- NaAgO (space group P4/nmm), 1 + 1 superlattice: PBEsol cell volume per atom 14.5 Å³/atom [experimental value: NaAgO (I-4m2): volume = 17.37 Å³/atom (diffraction)]
- ZrHfCN (space group P4/mmm): PBE electronic density of states near the Fermi level (within about 0.4 eV) 0.237 states/eV per atom
- KTlTeCl6 (space group F-43m), 1 + 1 superlattice: HSE06 calculated electronic band gap 3.08 eV
- CdAs2 (space group I4122): LAK (remark: doubtful: it includes the strain energy of another functional's geometry) heat of formation -0.14 eV/atom [experimental value: formation enthalpy = -4.2 kcal/mol, or -0.0607 eV/atom (298 K)]
- Mg2Zn2S2SeTe (space group Pm), 1 + 1 superlattice: PBE cell volume per atom 24.8 Å³/atom
- orthorhombic Hf<sub>4</sub>CN (space group Cmmm), (1,1) superlattice: PBE cell volume per atom 15.9 Å³/atom
- stannic selenide, sheet, parallel-stacked bilayer, Se on top of Sn: r2SCAN+D3(BJ) cell length a 3.822 Å, ⟨d<sub>NN</sub>⟩ 2.711 Å, out-of-plane distance between the outermost atoms 9.530 Å, distance between the centres of the two layers 6.379 Å
- monoclinic ordered SnTe<sub>0.25</sub>Se<sub>0.25</sub>S<sub>1.5</sub> (space group C2), (2,2) superlattice: HSE06@PBE calculated electronic band gap 2.30 eV
- Zr2SO (space group P-6m2): PBE heat of formation -1.91 eV/atom
- fluorite-type nickel disilicide: r²SCAN cell volume per atom 13.0 Å³/atom [experimental value: volume = 13.17 Å³/atom (diffraction)]
- rhombohedral ordered ScAl<sub>0.5</sub>Ga<sub>0.5</sub>O<sub>3</sub> (space group R3): PBE cell volume per atom 10.6 Å³/atom
- InGaSSe, sheet, two layers, parallel, Se over a hollow: HSE06+D3(BJ) (remark: doubtful) IP 6.64 eV
- orthorhombic InTlY<sub>2</sub>O<sub>2</sub>Se<sub>2</sub> (space group Pmm2), (2,2) superlattice: PBE density ρ 4.896 g/cc, ⟨d<sub>NN</sub>⟩ 2.491 Å, cell length a 3.815 Å, lattice constant b 4.631 Å, cell length c 26.37 Å, Tl–neighbour distance averaged over the 4 closest atoms 2.995 Å
- carbon, sheet: HSE03 (remark: doubtful) E<sub>vac</sub> − E<sub>F</sub> 4.29 eV
- cubic lanthanum aluminum oxide: PBEsol cell volume per atom 10.8 Å³/atom [experimental value: volume = 11.11 Å³/atom (diffraction)]
- Bi<sub>2</sub>Te<sub>2</sub>S, sheet, 2L, θ = 180°, Te atop S: HSE06@PBE IP 5.43 eV
- monoclinic AlVScAs (space group Pm): optB86b-vdW electronic density of states near the Fermi level (within about 0.4 eV) 0.606 states/eV per atom
- HfSTe, sheet, 2L, θ = 180°, S atop Hf: LDA electronic density of states near the Fermi level (within about 0.2 eV) 0.247 states/eV per atom
- tetragonal SnGeSi<sub>4</sub> (space group I-4m2), (1,1) superlattice: PBEsol isotropic aggregate V<sub>S</sub> 3.671 km/s, Debye temperature Θ<sub>D</sub> from the average sound velocity 428.6 K
- PtTe, sheet, 2L, θ = 180°, Te atop Pt: WC electronic density of states near the Fermi level (within about 0.2 eV) 0.510 states/eV per atom
- orthorhombic GaInNAs (space group Pmm2): SCAN electronic density of states near the Fermi level (within about 0.4 eV) 0.199 states/eV per atom
- ordered In<sub>0.5</sub>Ga<sub>0.5</sub>S, sheet, 2L, θ = 180°, S atop S: PBEsol+D3(BJ) (remark: doubtful) IP 6.33 eV
- trigonal CuNiCo (space group P3m1): PBEsol heat of formation 0.06 eV/atom
- 2H-copper indium oxide (space group P6<sub>3</sub>/mmc): PBE heat of formation -1.14 eV/atom